DFT results

monoclinic Ba3W2O9 [C2/c, no. 15] by HSE06 → ε_∞ 4.13, lowest optical phonon frequency ω_opt(Γ) 28 cm⁻¹, frequency of the highest optical mode at the Γ point (LO–TO splitting included) 908 cm⁻¹
tetragonal Ga4SnAs2Se [I-42m, no. 121] by r2SCAN+rVV10 → total magnetic moment per atom 0.0 μ_B/atom
hexagonal MoN [P6_3/mmc, no. 194] by r²SCAN → modulus of rigidity 227 GPa, Young's modulus E 567 GPa; vs expt.: MoN (P63mc): shear modulus 190 GPa (ultrasonic sound velocities)
Ca3Ni4Si4 [Immm], (100) surface, no spin by PBEsol → work function 3.8 eV
rhombohedral As2Se3 [R-3m, no. 166] by HSE06+D3 → calculated E_g^dir 0.59 eV, calculated E_g^SOC 0.50 eV, ρ_calc 5.94 g cm⁻³, E_hull (compound itself excluded from the hull) 21 meV atom⁻¹; vs expt.: As2Se3 (amorphous): optical gap 1.8 eV (300 K, optical absorption), density 4.55 g/cm³; As2Se3 (phase not stated): smallest direct gap 2.0 eV (single crystal, 300 K, optical absorption)
Cs4V2O7 [C2/m] by r2SCAN+rVV10 → proportion of the positive part of the thermal expansion coefficient α at room temperature cancelled by phonons with Grüneisen parameter γ < 0, from the r2SCAN functional 0.00 %
AcTaO4 [Cmc21] by HSE06 → calculated E_g^dir 4.78 eV
Sc6CN2 [C2/m] by isotropic Eliashberg theory in r2SCAN → isotropic Eliashberg T_c (r2SCAN) 0.0 K